Simulation summary

When BiP3 (No. 166) (at a pressure of 2 GPa) is calculated with revTPSS, the calculated energy gap is 0.00 eV.
We ran SCAN on InScN2 (No. 156) (+2.4% (0001) biaxial strain) and found that its calculated minimum direct energy gap is 1.549 eV.
When HfGe2Si3N8 (No. 6) (-0.8% (100) biaxial strain) is calculated with GGA-PBEsol, the maximum first-shell Hf–neighbour separation r_max is 2.046 Å and the strain component in the direction normal to (100) is 0.575 %.
When O3-lithium nickelate is calculated with GGA-PBEsol, the c12 is 163.2 GPa, the c13 is 69.96 GPa, the c33 is 201.3 GPa, the c44 is 46.81 GPa, the largest local spin magnetic moment μ_spin is 0.750 Bohr magnetons and the polycrystalline Poisson's ratio ν (Hill average) is 0.377.
When H12CuGeN2O6 (No. 2) (keeping the H12CuSnN2O6 lattice) is calculated with r2SCAN+D3(BJ), the net magnetization is 0.05 μ_B/atom.
When MnZnTe2 (P-3m1) is calculated with MACE-MPA-0 (machine-learned potential), the G_H is 10.35 GPa, the isotropic Young's modulus in the Voigt–Reuss–Hill (VRH) scheme is 28.98 GPa, the c11 is 65.57 GPa, the c12 is 41.37 GPa, the c13 is 37.25 GPa and the c33 is 71.93 GPa.
We ran AM05 on WC-type tungsten mononitride (-0.75% (0001) biaxial strain) and found that its average volume per atom is 10.0 Å^3/atom. When unstrained WN (P-6m2) is measured, the volume is 10.23 Å³/atom (diffraction).
When Na3SbO4 (P-43n) (+2% biaxial strain in the (111) plane) is calculated with HSE06@PBE, the calculated energy gap is 4.04 eV.